First-principles data

Hf₄CN₃ (Pm3̄m, #221)
functional: r2SCAN
crystallographic density Dx: 13.61 g/cm^3
mean nearest-neighbour distance: 2.271 angstrom
lattice parameter a: 4.542 angstrom
mean Hf-site bond distance (CN = 6): 2.271 angstrom

MgCdZnO₃ (P3̄m1, #164), ordering with P3̄m1 symmetry, 0% of pairs unlike
functional: PBEsol
crystallographic density Dx: 6.476 g/cm^3
mean nearest-neighbour distance: 2.168 angstrom
lattice parameter a: 3.097 angstrom
cell parameter along the c axis: 15.44 angstrom

SnTi₃N₄Cl₄ (Cmm2, #35)
functional: PBE+D3(BJ)
crystallographic density Dx: 3.679 g/cm^3
mean nearest-neighbour distance: 2.149 angstrom
lattice parameter a: 6.652 angstrom
unit cell dimension b: 7.931 angstrom
cell parameter along the c axis: 7.871 angstrom

cubic cesium tin tribromide (Pm3̄m, #221), -1% axial strain in the [110] direction
functional: PBE
crystallographic density Dx: 3.963 g/cm^3
mean nearest-neighbour distance: 3.189 angstrom
minimum distance from Cs to its nearest neighbors: 4.137 angstrom
maximum first-shell Cs–neighbour separation r_max: 4.207 angstrom
mean ε_trans: 0.362 %

CuAsSe₂ (I4̄2d, #122)
functional: PBEsol
crystallographic density Dx: 5.159 g/cm^3
mean nearest-neighbour distance: 2.443 angstrom
lattice parameter a: 5.699 angstrom
cell parameter along the c axis: 11.75 angstrom
smallest separation between any copper atom and another atom: 2.388 angstrom

Zr₆BSnSi (P6̄2c, #190)
functional: PBEsol
crystallographic density Dx: 6.762 g/cm^3
mean nearest-neighbour distance: 2.730 angstrom
lattice parameter a: 7.430 angstrom
cell parameter along the c axis: 7.242 angstrom

ZrSi4Ge5 (R3m)
functional: PBE
crystallographic density Dx: 4.025 g/cm^3
mean nearest-neighbour distance: 2.448 angstrom
lattice parameter a: 3.986 angstrom
cell parameter along the c axis: 50.98 angstrom
mean Zr-site bond distance (CN = 4): 2.652 angstrom

InNa₃O₂ (Pmmm, #47)
functional: PBEsol
crystallographic density Dx: 3.473 g/cm^3
mean nearest-neighbour distance: 2.256 angstrom
lattice parameter a: 3.383 angstrom
unit cell dimension b: 4.412 angstrom
cell parameter along the c axis: 6.912 angstrom
mean Na-site bond distance (CN = 2): 2.307 angstrom

yttrium(III) oxide (R3̄c, #167)
functional: PBEsol
crystallographic density Dx: 5.251 g/cm^3
mean nearest-neighbour distance: 2.224 angstrom
lattice parameter a: 5.753 angstrom
cell parameter along the c axis: 14.95 angstrom
smallest separation between any yttrium atom and another atom: 2.224 angstrom
observed: Y2O3 (cubic, Mn2O3 type, Ia-3): density = 5.01 g/cm³ (X-ray cell dimensions)

Os₂N₃F₃ (C2, #5)
functional: PBEsol
crystallographic density Dx: 8.164 g/cm^3
mean nearest-neighbour distance: 1.879 angstrom
lattice parameter a: 8.370 angstrom
unit cell dimension b: 5.141 angstrom
cell parameter along the c axis: 4.557 angstrom
conventional unit-cell parameter β: 95.84 degrees

In₂GaN₃ (Cc, #9)
functional: PBEsol
crystallographic density Dx: 6.754 g/cm^3
mean nearest-neighbour distance: 2.018 angstrom
lattice parameter a: 5.896 angstrom
unit cell dimension b: 10.26 angstrom
cell parameter along the c axis: 5.873 angstrom
conventional unit-cell parameter β: 109.1 degrees

PtCuAl₂ (P2/m, #10)
functional: PBEsol
crystallographic density Dx: 9.314 g/cm^3
mean nearest-neighbour distance: 2.600 angstrom
lattice parameter a: 4.409 angstrom
unit cell dimension b: 2.827 angstrom
cell parameter along the c axis: 4.802 angstrom
conventional unit-cell parameter β: 111.4 degrees

NbW2HfSe8 (Pmm2)
functional: r2SCAN+rVV10
crystallographic density Dx: 7.962 g/cm^3
mean nearest-neighbour distance: 2.561 angstrom
lattice parameter a: 3.416 angstrom
unit cell dimension b: 13.01 angstrom
cell parameter along the c axis: 5.966 angstrom
mean Hf-site bond distance (CN = 6): 2.640 angstrom

ZrCo₂ (Fd3̄m, #227)
functional: PBEsol
crystallographic density Dx: 8.800 g/cm^3
mean nearest-neighbour distance: 2.546 angstrom
lattice parameter a: 6.809 angstrom
mean Co-site bond distance (CN = 6): 2.407 angstrom
observed: density = 8.46 g/cm³, a = 6.96 Å (polycrystal, X-ray diffraction at room temperature)

ε-Cu₃Sn (Pmmn, #59)
functional: PBEsol
crystallographic density Dx: 9.270 g/cm^3
mean nearest-neighbour distance: 2.599 angstrom
lattice parameter a: 4.266 angstrom
unit cell dimension b: 5.396 angstrom
cell parameter along the c axis: 4.814 angstrom
mean Cu-site bond distance (CN = 12): 2.691 angstrom
observed: density = 8.9 g/cm³ (orthorhombic Cu3Ti type), a = 4.32, b = 5.49, c = 4.74 Å (diffraction, on the paper's own axes)

Sc3InN4 (P-43m)
functional: PBE
crystallographic density Dx: 4.259 g/cm^3
mean nearest-neighbour distance: 2.121 angstrom
lattice parameter a: 4.921 angstrom
mean Sc-site bond distance (CN = 4): 2.111 angstrom

In₂Hf₂O₇ (C2/m, #12)
functional: PBEsol
crystallographic density Dx: 7.053 g/cm^3
mean nearest-neighbour distance: 1.985 angstrom
lattice parameter a: 6.752 angstrom
unit cell dimension b: 9.038 angstrom
cell parameter along the c axis: 5.469 angstrom
conventional unit-cell parameter β: 99.69 degrees

CrVSb2 (P-3m1)
functional: PBEsol
crystallographic density Dx: 7.386 g/cm^3
mean nearest-neighbour distance: 2.681 angstrom
lattice parameter a: 3.888 angstrom
cell parameter along the c axis: 5.949 angstrom
mean Sb-site bond distance (CN = 6): 2.693 angstrom

SrBaTi₂O₆ (P4/mmm, #123)
functional: PBEsol
crystallographic density Dx: 5.681 g/cm^3
mean nearest-neighbour distance: 2.119 angstrom
lattice parameter a: 3.935 angstrom
cell parameter along the c axis: 7.866 angstrom
mean Ti-site bond distance (CN = 6): 1.967 angstrom

InBN₂ (P6̄m2, #187)
functional: r2SCAN
crystallographic density Dx: 5.455 g/cm^3
mean nearest-neighbour distance: 1.948 angstrom
lattice parameter a: 3.374 angstrom
cell parameter along the c axis: 4.743 angstrom
mean B-site bond distance (CN = 5): 2.117 angstrom

L10 ZnPd
functional: PBE
remark: doubtful
crystallographic density Dx: 9.915 g/cm^3

PbSi2C2Sn (P3m1)
functional: PBEsol
crystallographic density Dx: 6.634 g/cm^3
mean nearest-neighbour distance: 2.193 angstrom
lattice parameter a: 3.313 angstrom
cell parameter along the c axis: 21.39 angstrom
mean Pb-site bond distance (CN = 4): 2.979 angstrom

SnSiO₃ (Amm2, #38)
functional: LDA
crystallographic density Dx: 5.088 g/cm^3
mean nearest-neighbour distance: 1.878 angstrom
lattice parameter a: 3.863 angstrom
unit cell dimension b: 5.785 angstrom
cell parameter along the c axis: 5.690 angstrom
d_avg (Si site to first-shell neighbours): 1.731 angstrom

BiAlO₃ (R32, #155)
functional: PBEsol
crystallographic density Dx: 7.760 g/cm^3
mean nearest-neighbour distance: 2.017 angstrom
lattice parameter a: 5.483 angstrom
cell parameter along the c axis: 14.00 angstrom
mean Bi-site bond distance (CN = 6): 2.399 angstrom
observed: BiAlO3 (perovskite, R3c): density = 8.201 g/cm³ (from unit-cell volume)

tungsten mononitride (P6₃mc, #186)
functional: LDA
crystallographic density Dx: 16.63 g/cm^3
mean nearest-neighbour distance: 2.146 angstrom
lattice parameter a: 5.650 angstrom
cell parameter along the c axis: 5.714 angstrom
mean W-site bond distance (CN = 6): 2.170 angstrom
observed: WN (phase not stated): density = 15940 kg/m³

SrSiN₂ (P6̄m2, #187)
functional: rev-vdW-DF2
crystallographic density Dx: 2.838 g/cm^3
mean nearest-neighbour distance: 2.127 angstrom
lattice parameter a: 3.683 angstrom
cell parameter along the c axis: 7.157 angstrom
mean Sr-site bond distance (CN = 3): 2.127 angstrom

Hg2Ga2Se3Te (P3m1)
functional: PBE+D3(BJ)
crystallographic density Dx: 6.960 g/cm^3
mean nearest-neighbour distance: 2.596 angstrom
lattice parameter a: 4.013 angstrom
cell parameter along the c axis: 15.48 angstrom
mean Hg-site bond distance (CN = 4): 2.636 angstrom

Ta₂GeC (P4̄m2, #115)
functional: PBE
crystallographic density Dx: 9.750 g/cm^3
mean nearest-neighbour distance: 2.196 angstrom
lattice parameter a: 3.666 angstrom
cell parameter along the c axis: 5.658 angstrom
mean Ta-site bond distance (CN = 2): 2.039 angstrom

TaNb₃CO₃ (R3m, #160)
functional: PBE
crystallographic density Dx: 9.440 g/cm^3
mean nearest-neighbour distance: 2.226 angstrom
lattice parameter a: 3.009 angstrom
cell parameter along the c axis: 34.99 angstrom
mean O-site bond distance (CN = 6): 2.325 angstrom

zinc blende boron monophosphide (F4̄3m, #216)
functional: PBE
crystallographic density Dx: 2.951 g/cm^3
mean nearest-neighbour distance: 1.969 angstrom
lattice parameter a: 4.547 angstrom
mean B-site bond distance (CN = 4): 1.969 angstrom
observed: density = 2.97 g/cm³ (cubic, theoretical density), a = 4.537 Å (zincblende, 77 K)

VMoS2Te2 (P3m1)
functional: PBE+D3(BJ)
crystallographic density Dx: 6.331 g/cm^3
mean nearest-neighbour distance: 2.484 angstrom
lattice parameter a: 3.328 angstrom
cell parameter along the c axis: 12.75 angstrom
mean V-site bond distance (CN = 3): 2.331 angstrom

Ni4O5 (Cmcm)
functional: PBEsol
crystallographic density Dx: 6.768 g/cm^3
mean nearest-neighbour distance: 1.912 angstrom
lattice parameter a: 2.793 angstrom
unit cell dimension b: 9.345 angstrom
cell parameter along the c axis: 11.84 angstrom
mean Ni-site bond distance (CN = 6): 1.995 angstrom